At the DFT-LDA level, hexagonal ordered MnAs0.25P0.75 (space group P-6m2, #187) shows a DOS at the Fermi level of 0.622 states/eV per atom, a spin polarisation near the Fermi level of -19.58 % and a maximum local spin moment of 2.636 Bohr magnetons.
According to TPSS, GeSi7C8 (space group Pm) (remark: doubtful) has a conduction-band effective mass of 0.31 mₑ.
At the DFT (PBEsol) level, cubic Cu4 Mo1 Ti1 (space group F-43m, #216) (in the unit cell of TiMoCo4) shows a net spin moment of 0.02 μB/atom.
At the DFT (PBEsol) level, B2 W0.5Mo0.5 (uniaxial [111] strain of -3%) shows a volume per atom of 15.4 A^3/atom.
At the PBE+D3(BJ) level, tetragonal ordered Ge0.5Si0.5O2 (space group I4_1md, #109) shows a calculated energy gap of 2.59 eV.
According to PBE+D3(BJ), tetragonal ordered Cd0.5Hg0.5Cl2 (space group P-4m2, #115) has a density of 4.787 g/cm³, an average nearest-neighbor distance of 2.537 Å, an a of 4.402 Å and an average distance from the Cl site to its 2 nearest neighbors of 2.537 Å.
According to RPBE, hexagonal Hf1 Sc3 (space group P-6m2, #187) has a volume per atom of 24.8 A^3/atom.
At the PET-OMat-S (machine-learned potential) level, HfTa4NbC6 (space group P3m1) (+2.4% uniaxial strain along [11-20]) shows a volume per atom of 11.6 A^3/atom.
According to HSE06 hybrid DFT, cubic titanium(IV) oxide (TiO2) (space group Fd-3m, #227) (under biaxial strain of +2.25% in the (001) plane, other dimensions fixed) has a calculated energy gap of 4.78 eV. Experimentally, unstrained TiO2 (anatase, I41/amd) has a band gap of 3.2 eV.
At the PET-MAD-S 1.6 (machine-learned potential) level, B2 LaZn shows a Hill shear modulus of 14.91 GPa, a modulus of elasticity (Hill average) of 40.10 GPa, a single-crystal elastic constant C11 of 54.36 GPa, a single-crystal elastic constant C12 of 37.39 GPa, a single-crystal elastic constant C44 of 21.74 GPa and a Poisson's ratio (Hill) of 0.345.
According to PBE0@PBE, orthorhombic Ge1 O6 Zr2 (space group Immm, #71) has a calculated energy gap of 2.93 eV.
According to DFT (PBEsol), monoclinic Al4 F3 N3 (space group C2, #5) (under biaxial strain of +2% in the (001) plane, other dimensions fixed) has a calculated lowest direct band-gap energy E_dir of 2.774 eV.
At the DFT (PBEsol) level, monoclinic ordered Mg0.25Cd0.25Zn0.5O (space group Cm, #8) (uniaxial [010] strain of +1.5%) shows an a of 12.07 Å, a lattice parameter b of 3.376 Å, a lattice parameter c of 5.747 Å, a density of 5.325 g/cm³, an average nearest-neighbor distance of 1.996 Å and a minimum first-shell distance around Zn of 1.955 Å.
According to r2SCAN meta-GGA, rhombohedral C1 Mn3 Sn1 (space group R-3m, #166) has a density of states within about 0.4 eV of the Fermi energy of 0.594 states/eV per atom and a maximum local spin moment of 2.599 Bohr magnetons. Experiment gives C1 Mn3 Sn1 (cubic antiperovskite, Pm-3m) an ordered moment of 2.5 μB (for Mn, 6 K, neutron powder diffraction).
According to DFT (PBEsol), orthorhombic Co3 Cu3 Sn2 (space group Pmm2, #25) (uniaxial [010] strain of -1.5%) has an a of 4.260 Å, a lattice parameter b of 5.255 Å, a lattice parameter c of 4.592 Å, a density of 9.772 g/cm³, an average nearest-neighbor distance of 2.550 Å and a minimum first-shell distance around Co of 2.525 Å.
At the DFT (PBE) level, NbW3S4Se4 (space group Pm) (-0.75% uniaxial strain along [010]) shows a calculated energy gap of 0.00 eV.
At the DFT (PBEsol) level, monoclinic Mo1 P4 Ta1 W2 (space group Cm, #8) (under biaxial strain of +1.6% in the (001) plane, other dimensions fixed) shows an average nearest-neighbor distance of 2.468 Å, a minimum first-shell distance around W of 2.448 Å and a maximum first-shell bond length around tungsten of 2.513 Å.
According to MACE-MPA-0 (machine-learned potential), Ge3Sb4 (space group P31c) has a volume per atom of 31.5 A^3/atom.
At the optB88-vdW level, Pb3SnO (space group Pm-3m) (remark: without LO-TO splitting) shows a highest-frequency Γ mode without LO–TO splitting of 129 cm⁻¹.
According to DFT (PBE), trigonal Ga1 N3 Sc1 Y1 (space group P3m1, #156) has a calculated lowest direct band-gap energy E_dir of 1.830 eV.
According to DFT (PBEsol), trigonal Mg1 S4 Te2 Zn5 (space group P3m1, #156) ((0001) plane strained biaxially by +1.5%) (remark: doubtful: the gap is so narrow that the bands may be inverted) has a conduction-band effective mass of 0.13 mₑ.
According to DFT (PBEsol), alpha-sodium ferrite (space group R-3m, #166) (remark: not the ground state) has a density of 4.340 g/cm³, an average nearest-neighbor distance of 2.133 Å, an a of 3.017 Å, a lattice parameter c of 16.14 Å and a closest interatomic contact involving iron of 2.055 Å. When it is measured, a = 3.022, c = 16.074 Å (O3-type layered, powder, hexagonal setting, crystallographic value from earlier work). When NaFeO2 (phase not stated) is measured, the density is 4.05 g/cm³.
According to B3LYP, cubic barium metatitanate (space group Pm-3m, #221) ((001) plane strained biaxially by +2%) has a calculated lowest direct band-gap energy E_dir of 3.346 eV. Measurements on unstrained BaTiO3 (Pm-3m) find a band gap of 3.41 eV (thermal gap from high-temperature equilibrium conductivity (above 600 C), conductivity minimum vs PO2).
At the DFT-LDA level, hexagonal zinc monoselenide ((10-10) plane strained biaxially by +2.4%) shows a total energy per atom referenced to zero strain of 8.930 meV per atom and an average in-plane normal stress (+ tensile, − compressive) of 2.941 GPa.